Formula & Space group & Case & Method & Volume per atom [Å^3/atom] & observed \\
\hline
PtBa$_4$O$_6$ & R-3c & - & DFT (PBEsol) & 17.3 & volume 17.26 Å³/atom (diffraction) \\
Al$_3$GaN$_4$ & Pm & Pm order with 33% unlike pairs & DFT (PBE) & 10.9 & - \\
rhombohedral RbGeI3 & R3m & -3% biaxial strain in the (10-10) plane & vdW-DF-cx & 39.9 & unstrained RbGeI3 (Pm-3m): volume 43.07 Å³/atom (diffraction) \\
GeSn$_3$O$_8$ & P3 & - & MACE-MPA-0 (machine-learned potential) & 23.2 & - \\
GeScSbSe$_2$Te$_2$ & I-4m2 & -1.2% uniaxial strain along [001] & DFT (PBE) & 28.2 & - \\
YCu4Al8 & I4/mmm & - & PET-MAD-S 1.6 (machine-learned potential) & 14.9 & - \\
PbSnCl4 & C2/m & - & rev-vdW-DF2 & 29.6 & - \\
anatase TiO$_2$ & I4$_1$/amd & +1% biaxial strain in the (001) plane & PBEsol+D3(BJ) & 11.2 & unstrained TiO2 (I41/amd): volume 11.36 Å³/atom (diffraction) \\
RuCo4Si10 & Immm & -1.5% biaxial strain in the (001) plane & DFT (PBE) & 13.1 & - \\
CoTe2 & P63/mmc & - & DFT (LDA) & 21.8 & CoTe2 (Pnnm): volume 21.60 Å³/atom (diffraction) \\
RbNaO8I2 & R-3m & - & SevenNet-l3i5+D3(BJ) (machine-learned potential) & 17.5 & - \\
ZnMgSe$_2$ & R3m & +3% uniaxial strain along [0001] & PET-OMAD-S+D3(BJ) (machine-learned potential) & 23.7 & - \\